VMoN (space group P4/nmm), on the lattice of NbMoN | PBEsol+DMFT | calculated band gap: 0.00 eV
Li2AgSO4F (space group P-42m) | HSE | calculated band gap: 3.89 eV
BaMgCu2V2O8 (space group P-3) | HSE | calculated band gap: 3.47 eV
Mo2SSeTe2 (space group R3m), +2.4% biaxial strain in the (0001) plane | LDA (remark: doubtful: the gap is so narrow that the bands may be crossed or inverted) | calculated band gap: 0.09 eV
BeCdSe2 (space group P-4m2) | HSE | calculated band gap: 2.49 eV
AuZn2Ge (space group P63/mmc) | HSE | calculated band gap: 0.00 eV
CsZnP (space group P-6m2) | DSH | calculated band gap: 1.51 eV
GeSnO3 (space group R-3), on the lattice of CdSnO3 | GGA-PBEsol | calculated band gap: 1.01 eV
Cd3Zn2Se2Te3 (space group Imm2), -1% biaxial strain in the (010) plane | HSE | calculated band gap: 1.43 eV
Ti3Ga5 (space group Pmmm) | BLYP | calculated band gap: 0.00 eV
AgGaSTe (space group I212121) | evGW@r2SCAN | calculated band gap: 1.73 eV
TiTe2 (space group R3m) | r2SCAN+rVV10 | calculated band gap: 0.00 eV; vs experimental value: TiTe2 (P-3m1): band gap 0 eV (metallic, no gap)
Fr2KYI6 (space group Fm-3m) | HSE | calculated band gap: 4.36 eV
CsNa4H5 (space group C2/m) | HSE | calculated band gap: 3.60 eV
He (space group Pm-3n) | HSE06+D3 | calculated band gap: 17.78 eV
Cd5ZnSe6 (space group P3m1) | GW (G0W0 from r2SCAN) | calculated band gap: 1.51 eV
cubic CsCaBr3, +1% uniaxial strain along [001] | GGA-PBEsol | calculated band gap: 4.36 eV
Mg3CdO4 (space group P3m1) | WC | calculated band gap: 1.13 eV
NbPd3 (space group Fmmm) | r2SCAN+SOC | calculated band gap: 0.00 eV
Sc2Ir3Ga (space group R-3m), on the lattice of Y2Ir3Ga | HISS | calculated band gap: 0.00 eV
La3GeSeS (space group C2) | HSE | calculated band gap: 0.00 eV
K5H4F (space group R-3m), +2.4% shear strain between [0001] and [11-20] | r2SCAN0 | calculated band gap: 5.48 eV
Cs2TlPO4 (space group Imm2) | evGW@r2SCAN | calculated band gap: 6.28 eV
InBN2 (space group P-4m2), +0.75% biaxial strain in the (110) plane | HSE | calculated band gap: 1.89 eV
MgZnHg2S4 (space group I-42m), on the lattice of MgCdHg2S4 | HISS | calculated band gap: 2.14 eV
CuHg2InTe4 (space group Cm), +1.2% biaxial strain in the (010) plane | r²SCAN | calculated band gap: 0.00 eV
WAl2Cu (space group P4/mmm), on the lattice of WPt2Cu | LAK | calculated band gap: 0.00 eV
Zr2PdCu2 (space group I4/mmm) | AM05 | calculated band gap: 0.00 eV
Ba2Mg2Bi2O (space group P63/mmc) | GGA-PBEsol | calculated band gap: 0.70 eV
Mg2PbSnS4 (space group Pmm2) | DD-r2SCANH | calculated band gap: 1.46 eV
SrMg2TeO6 (space group R-3), at 10 GPa | r²SCAN | calculated band gap: 4.40 eV
Sr2Ir2AlSi (space group P4mm), -3% biaxial strain in the (001) plane | HSE12 | calculated band gap: 0.00 eV